DFT results

| formula | symmetry | case | measured | theory | remark | result |
|---|---|---|---|---|---|---|
| CdHg5Te6 | C2 | - | - | LDA | without LO-TO splitting | highest Γ-point phonon frequency 174 cm^-1 |
| Nb4As3P | Cm | - | - | r²SCAN | - | calculated energy band gap 0.00 eV |
| Nb2MoN3 | P-3m1 | - | - | PET-OMAD-S (machine-learned potential) | - | formation enthalpy -0.86 eV/atom |
| Tl2CdSnTe4 | I-42m | -0.75% [110] uniaxial strain | - | PBE0@PBE | - | calculated energy band gap 1.51 eV |
| ε-cobalt monosilicide | - | +2% strain along the [001] axis, no transverse cell relaxation | - | MACE-MPA-0 (machine-learned potential) | - | strain energy Es 5.236 meV/atom; applied uniaxial stress (σ > 0 for tension) 7.503 GPa |
| YGe2SbSe5 | P3m1 | - | - | rev-vdW-DF2 | - | formation enthalpy -0.70 eV/atom |
| LiNi3Cu3Sn | Amm2 | under biaxial strain of -2.4% in the (100) plane, other dimensions fixed | - | r²SCAN | - | calculated energy band gap 0.00 eV |
| InSe (indium monoselenide) | - | sheet | - | rSCAN | - | CBM depth below vacuum 4.36 eV |
| AgInNb2O7 | I-4m2 | at 2.5 GPa | - | HSE06+D3(BJ)-ATM | - | calculated minimum direct band gap 0.844 eV |
| LaGa3 | Pm-3m | - | - | GGA-PBEsol | - | bulk elastic modulus 69 GPa |
| SiZr3O8 | Pmm2 | - | - | GGA-PBE | - | mass per unit volume 5.271 g/cc; mean nearest-neighbour distance 1.907 angstrom; unit-cell edge length a 3.466 angstrom; unit cell dimension b 7.146 angstrom; lattice constant c 5.465 angstrom; average distance from the Si site to its 4 nearest neighbors 1.782 angstrom |
| h-boron nitride | - | +2% [1-100] uniaxial strain | - | rev-vdW-DF2 | - | lowest zone-centre optic mode frequency (negative when imaginary) 34.34 cm^-1 |
| Fe3Si | Fm-3m | - | ordered moment = 1.35 μB (DO3 ordered, for Fe, polarized neutron diffraction) | LDA (VWN) | - | DOS within ~0.2 eV of EF 0.985 states/eV per atom; avg. Fermi velocity vF 1.787 10⁵ m/s; spin polarization near the Fermi level 25.25 %; maximum local spin moment 2.405 μB |
| In6PAs3Sb2 | P3m1 | (0001) in-plane biaxial strain of -2.4% | - | GGA-PBE | - | atomic volume 24.6 Å3/atom |
| Ba2TiNbO6 | P4/mmm | under biaxial strain of +2% in the (001) plane, other dimensions fixed | - | optB88-vdW | - | DOS within ~0.2 eV of EF 0.236 states/eV per atom; strain energy Es 12.25 meV/atom; average of the two in-plane principal stresses (tension taken as positive) 7.390 GPa |
| MnCo3Ni | R3m | at 6 GPa | - | MEAM (force field) | - | atomic volume 10.9 Å3/atom |
| La2TiInO6 | P4/mmm | - | - | PET-OMat-S (machine-learned potential) | - | atomic volume 13.5 Å3/atom |
| EuSi3 | P4/mmm | - | - | GGA-PBEsol | - | DOS within ~0.4 eV of EF 0.667 states/eV per atom; maximum local spin moment 6.412 μB |
| AsI3 (arsenic triiodide) | R-3 | at 2 GPa | - | LDA | - | lowest zone-centre optic mode frequency (negative when imaginary) 49.78 cm^-1 |
| HfTiS4 | I-4m2 | - | - | r²SCAN | doubtful: it includes the strain energy of another functional's geometry | formation enthalpy -1.50 eV/atom |
| RuFe | Pm-3m | - | - | GGA-PBE | - | net spin moment 1.50 μB/atom |
| zinc-blende beryllium sulfide | - | +1.5% strain along the [001] axis, no transverse cell relaxation | unstrained BeS (F-43m): band gap = 5.5 eV | LDA | - | calculated energy band gap 2.79 eV |
| Sn5GeSi4 | R3m | - | - | GGA-PBEsol | - | formation enthalpy 0.18 eV/atom |
| WMo2GeSi5 | Cm | - | - | revTPSS | - | DOS within ~0.2 eV of EF 0.089 states/eV per atom |